{"formula": "CuLiO₂", "sg": "Cmcm", "xc": "r²SCAN", "atomic volume [Å³/atom]": 9.4}
{"formula": "Ni₃Mo₂Ge", "sg": "P6₃/mmc", "xc": "r²SCAN", "remark": "the magnetic order is undecided", "maximum on-site magnetic moment [Bohr magnetons]": 0.48, "magnetic polarization J [T]": 0.00, "Fermi-level spin polarization magnitude [%]": 0.00, "lowest energy among non-FM spin configurations, referenced to FM [meV per magnetic atom]": -2}
{"formula": "MoCrAlO₆", "sg": "P4₂nm", "xc": "r2SCAN+U", "magnetic moment [μ_B/atom]": 0.00}
{"formula": "Hf2CN", "sg": "I41/amd", "case": "slab: large", "xc": "r²SCAN", "r²SCAN adsorption energy of H [eV]": -0.01, "r²SCAN adsorption energy of S [eV]": -1.34, "r2SCAN adsorption energy of H relative to that of S [eV]": 1.33}
{"formula": "CoSbSe", "sg": "Pmn21", "case": "(101) surface", "xc": "r²SCAN", "remark": "on the first side of (101), next to Co and Sb", "dissociative adsorption barrier of gas-phase H₂ (r2SCAN) [eV]": 0.67, "DFT-r2SCAN reaction barrier for H₂ dissociation from the adsorbed molecular precursor [eV]": 1.03, "H₂ dissociation TS energy (r2SCAN) [eV]": 0.67, "H₂ dissociated-state energy with the fragments next to each other (r2SCAN meta-GGA) [eV]": -0.11}
{"formula": "HfCa₂O₄", "sg": "Pmc2₁", "xc": "a hybrid's calculation of manganese's light (HSE06 ΔSCF on r2SCAN+U's structure, scaled to measurement)", "emission energy Eem of Mn²⁺ [eV]": 2.27}
{"formula": "BeCs₂SiTe₄", "sg": "C2", "xc": "r2SCAN+rVV10", "B0 [GPa]": 14}
{"formula": "BiRbO₂", "sg": "C2/c", "xc": "r2SCAN for the defects, against the other code's G0W0 band edges", "p-type pinning energy E_pin(p) − E_VBM(G₀W₀) [eV]": 0.97}
{"formula": "GeSiS₃(001) surface", "sg": "P1", "xc": "r2SCAN+rVV10", "ionization potential (semilocal DFT) [eV]": 5.16, "semilocal EA [eV]": 3.17}
{"formula": "ThKAsSe", "sg": "R3m", "xc": "r²SCAN", "ΔEf [eV atom⁻¹]": -1.59}
{"formula": "ZnCaGeO₄", "sg": "Pnma", "xc": "r²SCAN", "B0 [GPa]": 110}
{"formula": "NaAlSnP2", "sg": "R3m", "xc": "r2SCAN+rVV10", "B0 [GPa]": 47}